Simulation summary

1. PtCuPS2 (space group Cmc21): PET-MAD-S 1.6 (machine-learned potential) volume 16.7 Å³ per atom
2. MgTe (space group R-3m), biaxially strained by +0.5% in the (0001) plane: r²SCAN+D3(BJ) volume 33.0 Å³ per atom; vs experiment: unstrained MgTe (P63mc): volume = 32.42 Å³/atom (diffraction)
3. InGa2Al2P5 (space group I-4m2): PET-OMAD-S (machine-learned potential) volume 21.2 Å³ per atom
4. Na2CdCl4 (space group Cmmm): r²SCAN+D3(BJ) volume 24.1 Å³ per atom
5. RbKAgNbO4 (space group I-4): PBEsol volume 19.7 Å³ per atom
6. CuIn4AlSe8 (space group P-42m): r2SCAN volume 27.5 Å³ per atom
7. HfAuGa (space group P-6m2): HSE06 (remark: doubtful: it relaxed to a cell whose proportions differ from the given one's by over 8%) volume 18.2 Å³ per atom
8. MoCu2 (space group P6/mmm): rSCAN volume 12.8 Å³ per atom
9. Ca2NiN2 (space group I4/mmm): r²SCAN+rVV10 volume 15.1 Å³ per atom; vs experiment: volume = 15.56 Å³/atom (297 K, diffraction)
10. SiS2 (space group P21/c): LDA volume 21.3 Å³ per atom; vs experiment: SiS2 (I-42d): volume = 21.34 Å³/atom (diffraction)
11. Mg3CdAs8 (space group C222): PBEsol volume 23.9 Å³ per atom
12. Ti4WCo5 (space group P4/mmm): SevenNet-0 (machine-learned potential) volume 13.1 Å³ per atom
13. PdPt3Ag (space group C2/c): r2SCAN volume 15.5 Å³ per atom
14. SrCa3As2 (space group Immm): PET-OMat-S (machine-learned potential) volume 29.2 Å³ per atom
15. MgZnO2 (space group R3m), at 6 GPa: PBEsol volume 11.3 Å³ per atom
16. Fr2CsI3Cl6 (space group C2/m): PET-MAD-S 1.6 (machine-learned potential) volume 35.4 Å³ per atom